Computed values

1. RuK₂O₂F (space group P-3m1, #164): PBEsol transverse elastic wave velocity in the polycrystal 3.143 km s⁻¹, θD from elastic constants 435.5 K
2. Y₂MgSiO₆ (space group I4/m, #87), lattice fixed to that of MgLa₂SiO₆: r2SCAN total (electronic + ionic) dielectric constant 55.6
3. Pt₃SiGe (space group Cmcm, #63): HISS computed Eg 0.00 eV
4. GaAl2P2As (space group I-4m2): PBEsol reciprocal of the direction-averaged inverse hole effective mass 0.255 mₑ, G_Hill 45.55 GPa, Young's modulus E in the Hill approximation 115.1 GPa, elastic constant C11 151.2 GPa, elastic constant C12 32.09 GPa
5. Ga₂SSe₂ (space group Cm, #8): r2SCAN reciprocal of the direction-averaged inverse hole effective mass 0.821 mₑ
6. CdMgSSe (space group P3m1, #156), under an applied pressure of 3 GPa: r2SCAN+D4 average high-frequency dielectric constant 4.824, zero-frequency electronic refractive index (directional average) 2.196
7. diamond-structure Pb (space group Fd-3m): SG4 volume per atom 41.2 Å³ per atom; vs observed: Pb (Fm-3m): volume 30.33 Å³/atom (diffraction)
8. LaScSi₂ (space group Amm2, #38): PBEsol volume per atom 21.6 Å³ per atom
9. Sn₅Te (space group C2/m, #12): r2SCAN+SOC D(E) averaged from about 0.2 eV below to about 0.2 eV above EF 0.472 states/eV per atom
10. Zn₅HgMg₂Se₈ (space group P3m1, #156), uniaxial strain ∥ [11-20]: -1.5%: PBEsol minimum optical phonon frequency ω_min at the Γ point (imaginary modes negative) 15.13 cm^-1
11. CsHSe (space group Ama2): r2SCAN bulk modulus B 10 GPa
12. Ag₂ZnPt (space group P-6m2, #187): HSE06 D(E) averaged from about 0.2 eV below to about 0.2 eV above EF 0.245 states/eV per atom, average vF 10.28 10⁵ m/s
13. TaMo4 (space group I4/m): r2SCAN computed Eg 0.00 eV
14. ZnCdSSe (space group Cm), at 1 GPa: PET-OMat-S+D3(BJ) (machine-learned potential) volume per atom 23.5 Å³ per atom
15. AlBa₃N₃ (space group P6₃/m, #176): HISS computed Eg 1.47 eV
16. TiTa₂N₃ (space group Cm, #8): HSE06 volume per atom 10.3 Å³ per atom
17. Be₂RbF₅ (space group C2, #5), under +1.5% shear between [010] and [100]: PBEsol0 computed direct band gap 10.30 eV
18. V₂HfSrO₈ (space group P-3m1, #164): TM formation energy -2.86 eV per atom
19. orthorhombic NiGe, uniaxial strain ∥ [001]: +2%: r2SCAN D(E) averaged from about 0.2 eV below to about 0.2 eV above EF 0.326 states/eV per atom, E_strained − E_unstrained 1.880 meV per atom, uniaxial stress (tension positive) 2.167 GPa
20. RuWV₄ (space group Cmmm, #65): RPA@r2SCAN formation energy -0.24 eV per atom
21. Pt₂TiS₃Se₃ (space group Cm, #8), lattice fixed to that of HfPt₂S₃Se₃: HISS+SOC computed direct band gap 1.547 eV
22. Al₄GaAs₅ (space group I-4m2, #119): mBJ reciprocal of the direction-averaged inverse hole effective mass 0.287 mₑ
23. α-cristobalite SiO2 (space group P41212), +3% uniaxial strain along [001], other dimensions held: HSE06 computed direct band gap 7.358 eV, E_strained − E_unstrained 2.075 meV per atom, uniaxial stress (tension positive) 1.486 GPa; vs observed: unstrained SiO2 (P42/mnm): optical gap 8.75 eV (single crystal, 290 K, optical absorption threshold)
24. V₂CaO₆ (space group C2/m, #12): r2SCAN formation energy -2.84 eV per atom; vs observed: formation enthalpy -2329.3 kJ/mol (single crystal, 298 K)
25. Mg2CdZn3O6 (space group P3m1), -1.6% biaxial strain in the (10-10) plane: PBEsol (remark: without LO-TO splitting) highest phonon wavenumber at q = 0 (without LO–TO splitting) 618 cm^-1
26. Bi₂MgTe₄ (space group R-3m, #166): rVV10 (remark: without LO-TO splitting) highest phonon wavenumber at q = 0 (without LO–TO splitting) 190 cm^-1
27. Pt₆CoFe₂Hf₃ (space group C2/m, #12): r2SCAN net magnetic moment μ 0.44 μB per atom
28. Cd₄BeSSe₄ (space group Imm2, #44): r2SCAN reciprocal of the direction-averaged inverse hole effective mass 0.302 mₑ
29. InCo₇ (space group Fm-3m, #225): HSEsol computed Eg 0.00 eV
30. Mg4SSe2Te (space group P-4m2), -1.6% uniaxial strain along [110]: r2SCAN volume per atom 26.9 Å³ per atom
31. In₂Br₄ICl (space group Cm, #8), lattice fixed to that of Sc₂Br₄ICl: r2SCAN+D3(BJ) (remark: without LO-TO splitting) highest phonon wavenumber at q = 0 (without LO–TO splitting) 242 cm^-1
32. TaCrF₆ (space group Fm-3m, #225): PET-OMat-S (machine-learned potential) volume per atom 17.5 Å³ per atom